Calculated properties

| formula | space group | method | remark | result | lab value |
|---|---|---|---|---|---|
| zinc nitride fluoride | Pna2_1, orthorhombic | r2SCAN meta-GGA | - | phonon cutoff frequency 809 cm⁻¹; frequency of the highest longitudinal optical (LO) mode at the Γ point 809 cm⁻¹; DOS-weighted average phonon frequency ω_av 291 cm⁻¹; equivalent Debye temperature for the first phonon frequency moment 559 K; largest gap in the phonon spectrum 171 cm⁻¹; ZPE 54.2 meV per atom | - |
| LaSi3N5 | P2_12_12_1, orthorhombic | r2SCAN meta-GGA | - | phonon cutoff frequency 1218 cm⁻¹; frequency of the highest longitudinal optical (LO) mode at the Γ point 1218 cm⁻¹; DOS-weighted average phonon frequency ω_av 536 cm⁻¹; equivalent Debye temperature for the first phonon frequency moment 1029 K; largest gap in the phonon spectrum 30 cm⁻¹; ZPE 99.7 meV per atom | - |
| Ba2Si3O8 | P21 | r2SCAN meta-GGA | - | phonon cutoff frequency 1163 cm⁻¹; DOS-weighted average phonon frequency ω_av 452 cm⁻¹; equivalent Debye temperature for the first phonon frequency moment 867 K; largest gap in the phonon spectrum 139 cm⁻¹; ZPE 84.0 meV per atom; specific heat c_v at 298 K 0.453 J/g·K | - |
| BaW2O6 | C2/m | r2SCAN+U | - | phonon cutoff frequency 778 cm⁻¹; frequency of the highest longitudinal optical (LO) mode at the Γ point 765 cm⁻¹; DOS-weighted average phonon frequency ω_av 348 cm⁻¹; equivalent Debye temperature for the first phonon frequency moment 667 K; largest gap in the phonon spectrum 40 cm⁻¹; ZPE 64.7 meV per atom | - |
| copper thiochromite | Fd-3m, cubic | r2SCAN meta-GGA | - | phonon cutoff frequency 384 cm⁻¹; DOS-weighted average phonon frequency ω_av 236 cm⁻¹; equivalent Debye temperature for the first phonon frequency moment 453 K; largest gap in the phonon spectrum 30 cm⁻¹; ZPE 44.0 meV per atom; specific heat c_v at 298 K 0.524 J/g·K | - |
| BaCaO2 | Pnma, orthorhombic | r2SCAN meta-GGA | - | phonon cutoff frequency 507 cm⁻¹; frequency of the highest longitudinal optical (LO) mode at the Γ point 507 cm⁻¹; DOS-weighted average phonon frequency ω_av 236 cm⁻¹; equivalent Debye temperature for the first phonon frequency moment 453 K; largest gap in the phonon spectrum 0 cm⁻¹; ZPE 43.9 meV per atom | - |
| AgNiPd2O6 | C2/m, monoclinic | r2SCAN+U | may be too low, without LO-TO splitting | phonon cutoff frequency 603 cm⁻¹ | - |
| half-Heusler zirconium nickel tin | - | r2SCAN meta-GGA | - | phonon cutoff frequency 256 cm⁻¹; frequency of the highest longitudinal optical (LO) mode at the Γ point 256 cm⁻¹; DOS-weighted average phonon frequency ω_av 175 cm⁻¹; equivalent Debye temperature for the first phonon frequency moment 336 K; largest gap in the phonon spectrum 0 cm⁻¹; ZPE 32.6 meV per atom | Debye temperature 398 K (from elastic constants, speeds of sound) |
| ZnC4O4·2H2O | C2/c | r2SCAN meta-GGA | - | phonon cutoff frequency 3565 cm⁻¹; frequency of the highest longitudinal optical (LO) mode at the Γ point 3565 cm⁻¹; DOS-weighted average phonon frequency ω_av 874 cm⁻¹; equivalent Debye temperature for the first phonon frequency moment 1677 K; largest gap in the phonon spectrum 1158 cm⁻¹; ZPE 162.6 meV per atom | - |
| Cs2CdTe2 | Ibam | r2SCAN+rVV10 | - | phonon cutoff frequency 158 cm⁻¹; DOS-weighted average phonon frequency ω_av 73 cm⁻¹; equivalent Debye temperature for the first phonon frequency moment 139 K; largest gap in the phonon spectrum 21 cm⁻¹; ZPE 13.5 meV per atom; specific heat c_v at 298 K 0.194 J/g·K | - |
| PtGeO4 | C2/m | r2SCAN+rVV10 | - | phonon cutoff frequency 688 cm⁻¹; frequency of the highest longitudinal optical (LO) mode at the Γ point 688 cm⁻¹; DOS-weighted average phonon frequency ω_av 432 cm⁻¹; equivalent Debye temperature for the first phonon frequency moment 828 K; largest gap in the phonon spectrum 9 cm⁻¹; ZPE 80.3 meV per atom | - |
| Ca2Mg(CO3)3 | P31c, trigonal | r2SCAN meta-GGA | - | phonon cutoff frequency 1581 cm⁻¹; frequency of the highest longitudinal optical (LO) mode at the Γ point 1581 cm⁻¹; DOS-weighted average phonon frequency ω_av 561 cm⁻¹; equivalent Debye temperature for the first phonon frequency moment 1076 K; largest gap in the phonon spectrum 314 cm⁻¹; ZPE 104.3 meV per atom | - |